Calculated properties

When SnTiNi2 [Fm-3m, cubic] is calculated with r2SCAN meta-GGA, the volume per atom is 13.9 Å³/atom. Experiment gives it a volume of 14.11 Å³/atom (diffraction). When B2 ScIr [Pm-3m] is calculated with r²SCAN+D3, the volume per atom is 16.3 Å³/atom. Experimentally, it has a volume of 16.48 Å³/atom (diffraction). When aluminium hydride (AlH3) [R-3c, rhombohedral] is calculated with vdW-DF-cx, the volume per atom is 8.2 Å³/atom. In experiments on AlH3 (Pnnm), the volume is 9.52 Å³/atom (293 K, diffraction). When ZnGd2BaO5 [Pnma, orthorhombic] is calculated with r²SCAN+D4, the volume per atom is 14.2 Å³/atom. When it is measured, the volume is 14.36 Å³/atom (diffraction). We ran r²SCAN+D4 on yttrium hexaboride (YB6) [Pm-3m, cubic] and found that its volume per atom is 9.7 Å³/atom. When YbKSiS4 [P2_1, monoclinic] is calculated with vdW-DF-cx, the volume per atom is 23.8 Å³/atom. In the lab, it shows a volume of 24.10 Å³/atom (298 K, diffraction). We ran HSE06+D3 on tetragonal gadolinium dicarbide and found that its volume per atom is 13.9 Å³/atom. When zinc monoarsenide (ZnAs) [Pbca, orthorhombic] is calculated with vdW-DF2, the volume per atom is 23.6 Å³/atom. In the lab, ZnAs (Pbca) shows a volume of 19.49 Å³/atom (300 K, diffraction). We ran rev-vdW-DF2 on LaVO4 [P21/c] and found that its volume per atom is 13.9 Å³/atom. Experimentally, LaVO4 (P21/c) has a volume of 13.90 Å³/atom (293 K, diffraction). When silver dimolybdate (Ag2Mo2O7) [P-1, triclinic] is calculated with DFT (PBEsol), the volume per atom is 13.0 Å³/atom. Measurements on it find a volume of 13.37 Å³/atom (diffraction). We ran B3LYP on calcium zinc oxysulfide (CaZnOS) [P6_3mc, hexagonal] and found that its volume per atom is 18.0 Å³/atom. We ran r²SCANh on alpha-thorium dicarbide and found that its volume per atom is 15.6 Å³/atom. Experimentally, it has a volume of 14.69 Å³/atom (diffraction). We ran PBE+D3 on corundum-type titanium sesquioxide [R-3c, rhombohedral] and found that its volume per atom is 10.3 Å³/atom. Experimentally, it has a volume of 10.44 Å³/atom (diffraction). When cubic thallium sesquioxide is calculated with revPBE, the volume per atom is 16.0 Å³/atom. In experiments on it, the volume is 14.65 Å³/atom (diffraction). We ran r²SCAN+D3 on Ti2CS [P6_3/mmc, hexagonal] and found that its volume per atom is 12.3 Å³/atom. In experiments on it, the volume is 12.49 Å³/atom (diffraction). We ran r²SCAN+D4 on nickel(II) carbonate (NiCO3) [R-3c, rhombohedral] and found that its volume per atom is 8.8 Å³/atom. In experiments on it, the volume is 8.98 Å³/atom (diffraction). We ran HSE06 hybrid DFT on AuIn2 [Fm-3m] and found that its volume per atom is 23.8 Å³/atom. Experiment gives it a volume of 22.91 Å³/atom (diffraction). When CsCuZrS3 [Cmcm] is calculated with revPBE+D3, the volume per atom is 23.1 Å³/atom. When diiron arsenide (Fe2As) [P4/nmm, tetragonal] is calculated with vdW-DF2, the volume per atom is 15.3 Å³/atom. Experimentally, it has a volume of 13.10 Å³/atom (diffraction). We ran r²SCAN+rVV10 on 1T-NiTe2 [P-3m1] and found that its volume per atom is 22.6 Å³/atom. As measured, NiTe2 (P-3m1) has a volume of 22.94 Å³/atom (diffraction). When hexagonal yttrium orthoaluminate is calculated with r²SCAN+rVV10, the volume per atom is 11.7 Å³/atom. In experiments on YAlO3 (P63/mmc), the volume is 12.34 Å³/atom (diffraction). When iridium sesquisulfide (Ir2S3) [Pbcn, orthorhombic] is calculated with r2SCAN meta-GGA, the volume per atom is 15.8 Å³/atom. When orthoferrite SmFeO3 is calculated with revPBE, the volume per atom is 12.1 Å³/atom. As measured, it has a volume of 11.63 Å³/atom (diffraction). When In [I4/mmm] is calculated with r²SCAN+D4, the volume per atom is 25.9 Å³/atom. Experiment gives In (I4/mmm) a volume of 26.14 Å³/atom (diffraction).